Computed values

AgCuFe₂Pd₆ [Cm] by DFT (PBEsol) => DOS within ~0.2 eV of E_F 0.703 states/eV per atom, near-E_F spin polarization -42.21 %, maximum site-projected spin moment 3.002 μB
BrCl₅Cs₂KMo [I4mm] by BEEF-vdW => total magnetic moment per atom 0.30 Bohr magnetons per atom
H₃PS₄ [Cm] by TASK => computed E_g (direct) 3.877 eV
rhodium [Fm3̄m] by N12-SX => computed band gap E_g 0.00 eV [experimental value: band gap = 0 eV (a metal, no gap)]
MgPbS₃SeSn₂ [Cm] by DFT (PBEsol) (remark: doubtful: the gap is so narrow that the bands may be inverted) => reciprocal of the direction-averaged inverse hole effective mass 0.181 m_e
NiVO4 [P2/c], -2.25% uniaxial strain along [010] by DFT (PBEsol) => total magnetic moment per atom 0.15 Bohr magnetons per atom
InLaNa₂Se₄ [P2/m], using the Na₂LaBiSe₄ cell parameters by r²SCAN0 => computed band gap E_g 2.21 eV
Zr3RhFe2Al3 [P-62m] by MACE-MPA-0 (machine-learned potential) => V/N 16.4 Å^3/atom
CuGeRh₂ [Fm3̄m] by SevenNet-0 (machine-learned potential) => bulk modulus K 200 GPa
AsBiGa₂Ge₂Sr₄ [Pm] by DFT (PBEsol) => DOS within ~0.2 eV of E_F 0.271 states/eV per atom
CuF₂LiPb₂S₂ [P4̄m2], -1.2% biaxial strain parallel to (001) by DFT (r2SCAN) => m_e* 0.41 m_e
CsKPdSi₂ [P6̄m2] by hybrid DFT (HSE06) => V/N 41.7 Å^3/atom